Computed values

Calculations on Ag$_{\mathrm{Mn}}$ in orthorhombic MnAl$_{6}$ (sublattice concentration 1/6) with r2SCAN yield a density of states within about 0.4 eV of the Fermi level of 0.304 states/eV per atom. Calculations on Fe$_{2}$HfF$_{8}$ (space group I$\bar{4}$2m) with r2SCAN+rVV10 yield a net magnetic moment of 0.73 μB per atom. Calculations on Si$_{\mathrm{Sb}}$ (site 4 of 5) in Ga$_{6}$PSb$_{5}$ (space group P3m1) (sublattice concentration 1/15) with r2SCAN yield a lattice constant a of 4.212 Å, a lattice constant c of 21.00 Å, a mean distance from the doped site to its 4 nearest neighbours of 2.415 Å and a change in volume per atom of -1.740 %. With EAM (force field), we obtain for L11 AuCu (remark: doubtful: it relaxed to a cell whose proportions differ from the given one's by over 8%) a volume of 13.9 Å³ per atom. As measured, AuCu (P4/mmm) has a volume of 14.39 Å³/atom (diffraction). With r2SCAN+D3(BJ)-ATM, we obtain for La$_{3}$Pd$_{2}$Ag (space group R$\bar{3}$c) a density of states within about 0.4 eV of the Fermi level of 0.858 states/eV per atom. With r2SCAN+D3(BJ), we obtain for the (010) surface of Ta$_{2}$Mo$_{2}$C$_{3}$ (space group C2/m) (6.2 Å thick film) a surface energy of 3.82 J/m². Calculations on Se$_{\mathrm{Ta}}$ in 1T-TaS$_{2}$ (space group P$\bar{3}$m1) (sublattice concentration 1/9) with vdW-DF3-opt1 yield a density of states within about 0.4 eV of the Fermi level of 0.391 states/eV per atom. With r2SCAN+SOC, we obtain for neutral V$_{\mathrm{Pd}}$ in Ba$_{2}$YPdO$_{6}$ (space group Fm$\bar{3}$m) (40 atoms per supercell) a density of states within about 0.4 eV of the Fermi level of 0.917 states/eV per atom. Calculations on a 2D sheet of YBiO$_{2}$I$_{2}$ (space group P4mm) (3-layer-thick film) with r2SCAN+rVV10 (remark: doubtful) yield an ionization potential of 6.48 eV. Calculations on a 2D sheet of Hf$_{4}$PtS$_{10}$ (space group C2/m) (2-layer-thick film) with LDA yield an electron affinity of 5.31 eV. Calculations on a neutral Al-on-Sb antisite in In5AlP4Sb2 (space group Pmm2) (24-atom cell) with SOGGA yield a computed gap between filled and empty levels of 0.000 eV. With HSE06, we obtain for neutral V$_{\mathrm{In}}$ in Zr$_{2}$Pd$_{2}$Ag$_{2}$InAl (space group P$\bar{4}$m2) (pure-element reservoirs, 32-atom supercell) (remark: doubtful: it includes the strain energy of another functional's geometry) a formation energy of 3.05 eV.